First-principles data

BaSrHf₂O₆ (#123), P4/mmm-type order, 67% pairs of dissimilar atoms | PET-MAD-S 1.6 (machine-learned potential) | V/N: 14.2 A^3/atom
cubic perovskite potassium magnesium trifluoride, under biaxial strain of +0.5% in the (110) plane | SevenNet-l3i5+D3(BJ) (machine-learned potential) | total energy per atom referenced to zero strain: 0.295 meV atom⁻¹ | average of the two in-plane principal stresses (tension taken as positive): 0.722 GPa
Ca4Sc2Mn2O11 (P4/mmm) | PET-OMat-S (machine-learned potential) (remark: not the ground state; without LO-TO splitting) | highest phonon wavenumber at q = 0 (without LO–TO splitting): 879 cm^-1
Cs₂Mg₃N₂Se (#191) | MACE-MPA-0 (machine-learned potential) | V/N: 34.1 A^3/atom
h-tungstic oxide (#191), -0.8% uniaxial deformation along [0001] | GGA-PBEsol | theoretical smallest direct gap: 1.328 eV [lab value: unstrained WO3 (P21/c): smallest direct gap 3.5 eV (direct optical gap, photoelectrochemical)]
MgLa2Co4Ge4 (Cmcm) | GGA-PBE | net spin moment: 0.00 μB/atom
aluminium hydride (#167), under biaxial strain of -1.6% in the (0001) plane | GGA-PBEsol | theoretical smallest direct gap: 2.521 eV [lab value: unstrained AlH3 (R-3c): optical gap 3.72 eV (powder, UV-vis diffuse reflectance absorption edge)]
InGa₃O₆ (#8), +0.8% uniaxial deformation along [001] | GGA-PBE | theoretical band-gap energy: 1.60 eV [lab value: In0.5Ga1.5O3 (alloy, monoclinic beta-Ga2O3 type (dominant), C2/m): band gap 4.55 eV (film)]
high tridymite (silicon dioxide), -1% uniaxial deformation along [11̄00] | non-SCC DFTB (tight binding) | V/N: 16.2 A^3/atom [lab value: unstrained SiO2 (P63/mmc): volume 15.23 Å³/atom (diffraction)]
cubic diamond (carbon) | GGA-PBEsol | arithmetic mean of the Voigt and Reuss shear moduli: 525.1 GPa | Hill-averaged Young's modulus: 1135 GPa | C11: 1066 GPa | C12: 143.0 GPa | C44: 572.2 GPa [lab value: shear modulus 532.23 GPa (cubic, 298 K), Young's modulus 1140 GPa (diamond, approximate), C11 1076.4 GPa (cubic, 298 K), C12 124.8 GPa (diamond, single crystal, 13C isotope (99.2%)), C44 578.3 GPa (diamond, single crystal, 12C isotope (100%))]
CdZnSe₂ (#156), +1% equibiaxial strain in (0001), other strain components zero | Stillinger-Weber (force field) | lowest Γ-point phonon frequency excluding acoustic modes (imaginary reported as negative): 73.20 cm^-1
CsGeI₂Br (#47), -1% uniaxial deformation along [100] | GGA-PBE | lattice constant a: 4.433 Å | lattice parameter b: 5.531 Å | c-axis lattice parameter: 8.229 Å | density: 4.438 g/cm³ | ⟨dNN⟩: 3.145 Å | d_min(Br–first shell): 2.765 Å